crystal & symmetry & case & functional & remark & result & observed \\
\hline
GeSe & - & sheet, +1% biaxial strain in its plane & PBEsol & - & average nearest-neighbor distance ⟨d$_{NN}$⟩ 2.501 Å; out-of-plane distance between the outermost atoms 2.623 Å; shortest center-to-vertex distance in the Ge coordination polyhedron 2.501 Å; maximum first-shell bond length around germanium 2.673 Å & - \\
AlBNSb & P$\bar{6}$m2, hexagonal & - & vdW-DF-cx & doubtful & electronic DOS in a window of about ±0.2 eV centered on the Fermi energy 0.080 states/eV per atom & - \\
AgPd2Sn & F-43m & - & PBE & - & crystallographic density D$_x$ 10.55 g/cm³; average nearest-neighbor distance ⟨d$_{NN}$⟩ 2.821 Å; lattice parameter a 6.515 Å; ⟨d⟩ from the Pd site to its 8 NNs 2.821 Å & - \\
GaSe & - & sheet, +0.75% biaxial strain in its plane & r2SCAN & - & CBM depth below vacuum 3.73 eV & - \\
Si$_2$CGe & Cm, monoclinic & biaxially strained by -1.5% in the (001) plane & optB86b-vdW & - & electronic DOS in a window of about ±0.2 eV centered on the Fermi energy 0.347 states/eV per atom & - \\
ordered AlAs$_{0.5}$Sb$_{0.5}$ & P$\bar{4}$m2, tetragonal & -1% [110] uniaxial strain & PBE & - & volume 26.8 A^3/atom & - \\
Sc$_3$GaO$_6$ & R3, rhombohedral & at the lattice parameters of In$_3$GaO$_6$ & PBEsol & doubtful & m$_e$* 1.66 m_0 & - \\
ordered In$_{0.5}$Ga$_{0.5}$Sb & P3m1, trigonal & -1% [11$\bar{2}$0] uniaxial strain & PBEsol & - & average strain perpendicular to the loading direction 0.261 % & - \\
InGaSc$_2$N$_4$ & R3m, rhombohedral & biaxially strained by +1.5% in the (0001) plane & PBE & - & ε$_{zz}$ (z normal to the (0001) plane) -0.983 % & - \\
ScB$_5$N$_6$ & P$\bar{6}$2m, hexagonal & - & PET-OMat-S+D3(BJ) (machine-learned potential) & - & volume 9.3 A^3/atom & - \\
HfSnSi$_2$O$_8$ & Pmmm, orthorhombic & - & PBE0@PBE & - & calculated bandgap energy 4.70 eV & - \\
ordered W$_{0.5}$Mo$_{0.5}$ & Cmmm, orthorhombic & biaxially strained by +2.4% in the (100) plane, cell otherwise fixed & EAM (force field) & without LO-TO splitting & highest phonon wavenumber at q = 0 (without LO–TO splitting) 239 cm⁻¹ & - \\
ordered MgS$_{0.5}$Se$_{0.5}$ & P3m1, trigonal & - & PET-MAD-S 1.6 (machine-learned potential) & - & enthalpy of formation -1.57 eV per atom & - \\
Ca$_3$Ga & Fm$\bar{3}$m, cubic & - & PET-MAD-S 1.6 (machine-learned potential) & - & volume 30.0 A^3/atom & - \\
Nb$_3$MoCo$_8$ & P$\bar{4}$m2, tetragonal & at p = 12 GPa & PBE & - & volume 12.0 A^3/atom & - \\
PbCdSnTe$_3$ & Cm, monoclinic & +1.5% [100] uniaxial strain & PBEsol & - & maximum first-shell bond length around tin 3.203 Å; average strain perpendicular to the loading direction -0.302 % & - \\
Hf$_2$ZrTiN$_4$ & P2/m, monoclinic & - & PBEsol & - & calculated bandgap energy 0.00 eV & - \\
PtPdGeSi & Pmc2$_1$, orthorhombic & - & PBEsol & - & lattice parameter a 3.589 Å; unit-cell edge length b 6.097 Å; lattice constant c 5.631 Å; crystallographic density D$_x$ 10.84 g/cm³; average nearest-neighbor distance ⟨d$_{NN}$⟩ 2.458 Å & - \\
high quartz (silicon(IV) oxide) & - & - & GLLB-SC & doubtful & m$_h$* (harmonic average over directions) 2.593 m_0 & - \\
SnI2 & - & sheet & PBE & - & average nearest-neighbor distance ⟨d$_{NN}$⟩ 3.223 Å; out-of-plane distance between the outermost atoms 3.689 Å; lattice parameter a 4.577 Å; ⟨d⟩ from the Sn site to its 6 NNs 3.223 Å & - \\
BaSrZrTiO$_6$ & P4$_2$/mmc, tetragonal & - & r2SCAN & - & m$_e$* 0.65 m_0 & - \\
TiNb$_4$CN$_4$ & C2/m, monoclinic & - & PBEsol & - & calculated bandgap energy 0.00 eV & - \\
Cu$_2$InGaTe$_4$ & I$\bar{4}$, tetragonal & +3% [001] uniaxial strain & PBE0 & - & calculated bandgap energy 1.64 eV & Cu2InGaTe4 (alloy, I-42d): band gap = 1.27 eV (film, optical absorption) \\
SrPbSn$_2$O$_6$ & P4/mmm, tetragonal & - & PBEsol & - & m$_e$* 0.23 m_0 & - \\
Ca$_2$ZrTiO$_6$ & P4/mmm, tetragonal & - & PBEsol & - & lowest zone-center optical phonon frequency (negative if imaginary) -216.8 cm⁻¹ & - \\
MgCdZn$_2$Te$_4$ & Cm, monoclinic & biaxially strained by +1.5% in the (001) plane & PBE+D3(BJ) & - & calculated bandgap energy 1.38 eV & - \\
gamma-GeTe & Pnma & - & HSE06 & - & calculated bandgap energy 0.00 eV & GeTe (R3m): optical gap = 0.5 eV \\
ordered Ga$_{0.5}$Al$_{0.5}$P & P3m1, trigonal & at p = 20 GPa & RPBE & - & volume 17.8 A^3/atom & - \\
zirconium(III) nitride & P6$_3$/mmc, hexagonal & biaxially strained by +1.5% in the (0001) plane & PBE & doubtful & average Fermi velocity 4.588 10⁵ m/s & - \\
purple gold (AuAl$_2$) & - & at the lattice parameters of AuGa$_2$ & PET-MAD-S 1.6 (machine-learned potential) & - & compression modulus 93 GPa & - \\
CrNbN$_2$ & R$\bar{3}$m, rhombohedral & - & LDA & doubtful: it includes the strain energy of another functional's geometry & enthalpy of formation -1.29 eV per atom & - \\
ZnSnSSe & P3m1 & - & PBEsol & - & volume 24.9 A^3/atom & - \\